When InGa2AlP4 (Pm) (-1% uniaxial strain along [001]) is calculated with GFN1-xTB (tight binding), the strain energy Es is 0.675 meV/atom and the uniaxial stress (+ tensile, − compressive) is -0.958 GPa.
We ran GGA-PBE on CdZnS2 (P-4m2) (-3% biaxial strain in the (001) plane) and found that its lattice strain Δd/d0 of the (001) planes is 3.692 %.
When LuFe₂O₄ (C2/m) (+2% biaxial strain in the (001) plane, other dimensions held) is calculated with MACE-MPA-0 (machine-learned potential), the strain energy Es is 2.863 meV/atom and the average in-plane normal stress (+ tensile, − compressive) is 5.395 GPa.
We ran GGA-PBEsol on LiNbO3-type LiTaO₃ and found that its V/N is 10.5 Å³/atom. When it is measured, the volume is 10.56 Å³/atom (diffraction).
When HfNbTi₂O₈ (Pmmm) (-2% biaxial strain in the (100) plane) is calculated with GGA-PBE, the net magnetization is 0.03 μB/atom.
We ran GGA-PBEsol on Au₄TiS₄ (I4̄2m) and found that its crystal density is 8.464 g/cm³, its mean nearest-neighbor separation is 2.419 Å, its length of lattice vector a is 5.829 Å, its cell length c is 11.13 Å and its mean Au-site bond distance (CN = 4) is 2.490 Å.
We ran PET-OMat-S (machine-learned potential) on Ta4WN5 (P-6m2) (-2% uniaxial strain along [0001]) and found that its V/N is 10.7 Å³/atom.
We ran PET-OMat-S (machine-learned potential) on CuInTe₂ (R3̄m) (remark: without LO-TO splitting) and found that its maximum zone-center phonon frequency (no LO-TO splitting) is 128 cm-1.
When CdHgS₂ (P4̄m2) (+2.25% shear strain between [110] and [001]) is calculated with CHGNet 0.3.0+D3(BJ) (machine-learned potential) (remark: without LO-TO splitting), the maximum zone-center phonon frequency (no LO-TO splitting) is 303 cm-1.
We ran DFT-LDA on simple cubic As and found that its V/N is 19.2 Å³/atom. Experimentally, As (R-3m) has a volume of 21.33 Å³/atom (78 K, diffraction).
When hcp Tm (P63/mmc) (-3% uniaxial strain along [11-20]) is calculated with GGA-PBEsol, the theoretical electronic band gap is 0.00 eV. In experiments on unstrained Tm (P63/mmc), the band gap is 0 eV (a metal, no gap).
We ran PBE+D3(BJ) on Mg₂Zn₂OF₆ (Pmmn) and found that its direction-averaged hole mass mh (harmonic mean) is 2.748 m_e.
When YSc₂AlN₄ (Cm) (+1.5% biaxial strain in the (100) plane) is calculated with PET-OMAD-S (machine-learned potential), the strain energy Es is 6.371 meV/atom and the average in-plane normal stress (+ tensile, − compressive) is 5.912 GPa.
We ran r2SCAN meta-GGA on YCd₃ (Fm3̄m) and found that its length of lattice vector a is 7.131 Å, its crystal density is 7.807 g/cm³, its mean nearest-neighbor separation is 3.088 Å, its shortest Y–neighbor distance in the first coordination shell is 3.088 Å and its longest Y–neighbour distance in the first coordination sphere is 3.088 Å. In experiments on it, a = 7.412 Å (diffraction).
We ran GGA-PBEsol on Ga₂PAs (P3m1) (P3m1 order with 17% unlike pairs) and found that its V/N is 21.3 Å³/atom.
We ran SevenNet-l3i5 (machine-learned potential) on Mg₃CTe (Pm3̄m) (-1.2% biaxial strain in the (001) plane) and found that its strain energy Es is 2.632 meV/atom and its average in-plane normal stress (+ tensile, − compressive) is -1.961 GPa.